DFT results

double perovskite barium zinc tungstate | PBEsol | atomic volume 13.2 Å³ per atom; vs lab value: volume 13.37 Å³/atom (diffraction)
TaAg2Al2Ge [I4/mmm] | PET-OMat-S (machine-learned potential) | atomic volume 17.2 Å³ per atom
Zr2Ba2O5 [P4/mmm, No. 123] | SCAN | atomic volume 16.2 Å³ per atom
CuBi2S3F [P21/m], +1% uniaxial strain along [010] | PET-OMat-S+D3(BJ) (machine-learned potential) | atomic volume 19.6 Å³ per atom